Simulation summary

Formula	Space group	Functional	Volume per atom [Å³ per atom]	expt.
hexagonal TaCrGe	P-62m, hexagonal	r2SCAN meta-GGA	15.2	-
tetragonal Sc2Nb3Cu	P4/mmm, tetragonal	r2SCAN meta-GGA	18.6	-
monoclinic Cs2AuPO4	C2/m, monoclinic	r2SCAN meta-GGA	23.4	-
orthorhombic AuGa	Pnma, orthorhombic	r²SCAN+rVV10	17.4	volume 17.14 Å³/atom (diffraction)
orthorhombic Li2ZnGa2O5	Cmc21, orthorhombic	HSE06 hybrid DFT	10.9	-
monoclinic Ba3Al6Si2O16	C2, monoclinic	r2SCAN meta-GGA	15.0	-
tetragonal Ru6Ag5Zn2Al2Ge3	P4/mmm, tetragonal	r2SCAN meta-GGA	14.5	-
K3TaSeS3	R3m	r²SCAN+rVV10	28.8	-
tetragonal Mg2CdN2	I4/mmm, tetragonal	r2SCAN meta-GGA	17.3	-
tetragonal LiCuH2	P-4m2, tetragonal	HSE06 hybrid DFT	8.5	-
NH4In4Br5	P-4	r²SCAN+rVV10	22.3	-
orthorhombic K5CuO2(O2)	P212121, orthorhombic	r²SCAN+U	22.9	-